Calculated properties

compound  symmetry  system  experiment  method  remark  result
Cu2Ge3  P63/mmc, no. 194  constrained to the Au2Ge3 lattice  -  HSEsol  -  theoretical band gap 0.00 eV
BaCa3O4  Cmmm, no. 65  -  -  r²SCAN-L  -  theoretical direct gap Eg,dir 3.022 eV
K3Au2Br5  I4/mmm, no. 139  -  -  MACE-MPA-0 (machine-learned potential)  without LO-TO splitting  highest phonon wavenumber at q = 0 (without LO–TO splitting) 194 cm^-1
CaLa2CoBi  Imma  -0.5% biaxial strain in the (001) plane  -  SevenNet-l3i5 (machine-learned potential)  -  E_strain 0.246 meV per atom; average in-plane normal stress (+ tensile, − compressive) -0.256 GPa
ScZrTaO6  P42nm  at 15 GPa  -  r2SCAN  -  theoretical band gap 4.01 eV
Al3Si5N9O  Pbcm, no. 57  -  -  SevenNet-0 (machine-learned potential)  -  E_form -1.14 eV per atom
Pd3Ni3Ag2AuIn6  R3, no. 146  -  -  r2SCAN  -  a 7.567 Å; lattice constant c 16.37 Å; mass per unit volume 9.802 g/cm3; average nearest-neighbor distance 2.648 Å
Cu2ZnGaTe4  I-4, no. 82  +0.5% axial strain in the [100] direction  -  HSE06  -  N(E) within ~0.2 eV of EF 0.406 states/eV per atom; E_strain 0.090 meV per atom; uniaxial tensile stress (negative in compression) 0.231 GPa
Zr2VW3  P4/mmm, no. 123  -  -  PBEsol  -  K0 191 GPa
PdPtBi2O8  P2/m, no. 10  ε_biax = -0.5% in the (100) plane  -  r2SCAN  doubtful: the cells may differ in a second way, such as a distortion that only some of them made, so their differences needn't come from the stated change  N(E) within ~0.4 eV of EF 0.316 states/eV per atom
Fe2NiB  Pnma  +3% shear strain between [001] and [100]  -  PBEsol  -  total magnetic moment per atom 0.96 μ_B/atom
ScSnH5  Immm  -  -  HSE06  -  theoretical band gap 0.00 eV
CaPb4S5  I4/m, no. 87  -  -  r2SCAN  -  E_form -1.03 eV per atom
V2W3Sn  Cmmm, no. 65  -  -  SG4  -  N(E) within ~0.2 eV of EF 0.625 states/eV per atom
Ag2Bi2O2SSe  P4mm  -  -  HSE06+D3  -  a 3.946 Å; lattice constant c 9.250 Å; mass per unit volume 8.954 g/cm3; average nearest-neighbor distance 2.500 Å
PtTa2Te6  C2/m, no. 12  constrained to the PtV2Te6 lattice  -  LDA  -  N(E) within ~0.2 eV of EF 0.525 states/eV per atom
Au5Cu4Ge2Sb  P3m1, no. 156  -  -  PBEsol  -  N(E) within ~0.4 eV of EF 0.355 states/eV per atom
HgS  Pnma, no. 62  -  HgS (F-43m): volume 25.05 Å³/atom (diffraction)  rev-vdW-DF2  -  cell volume per atom 24.8 Å³/atom
ZnSnGePAs  P1, no. 1  ε_biax = +1% in the (001) plane  -  PET-OMAD-S (machine-learned potential)  -  cell volume per atom 21.7 Å³/atom
C18H10Br2N2O4  P21/c, no. 14  under 2 GPa  C18H10Br2N2O4 (P21/c) at ambient pressure: volume 11.16 Å³/atom (300 K, diffraction)  r²SCAN+rVV10  -  cell volume per atom 9.9 Å³/atom
TiPt3  Pmmn  -  -  SOGGA  -  N(E) within ~0.2 eV of EF 0.426 states/eV per atom
Au6ZnGa  Cmmm  -  -  r2SCAN  -  maximum first-shell Zn–neighbour separation r_max 3.074 Å
Fe8P2Sb5As  Cm, no. 8  -  -  HSE06  -  N(E) within ~0.4 eV of EF 0.312 states/eV per atom; near-EF spin polarization 8.60 %; largest local magnetic moment (spin contribution) 2.471 Bohr magnetons
SrCa2MoN4  Pmn21  at 2 GPa  -  PET-MAD-S 1.6 (machine-learned potential)  -  cell volume per atom 16.9 Å³/atom
CuAl4Sb4Te  Cm, no. 8  -  -  vdW-DF2  -  N(E) within ~0.2 eV of EF 0.325 states/eV per atom
Pb4CuSe2Te3  I4mm  -  -  r2SCAN  -  E_form -0.35 eV per atom
SiSe2  Fd-3m, no. 227  -  SiSe2 (Ibam): volume 28.25 Å³/atom (diffraction)  AM05  -  cell volume per atom 49.6 Å³/atom
Fe6ZnSi  P-6m2  -  -  PET-OMat-S (machine-learned potential)  -  K0 147 GPa
AuCu2GaS4  I-42m, no. 121  ε_biax = +1% in the (001) plane  -  AM05  -  N(E) within ~0.2 eV of EF 0.637 states/eV per atom
SrHgSn2  Cmcm, no. 63  -  -  PBEsol  -  E_form -0.43 eV per atom
TiRu2MoN4  P-3m1  at 6 GPa  -  r2SCAN  -  cell volume per atom 9.8 Å³/atom
2H-MoTe2  P63/mmc, no. 194  +1.5% biaxial strain in (11-20), no Poisson relaxation  -  r²SCAN+rVV10  -  average nearest-neighbor distance 2.725 Å; shortest Mo–X distance (X in the first shell) 2.725 Å; maximum first-shell Mo–neighbour separation r_max 2.734 Å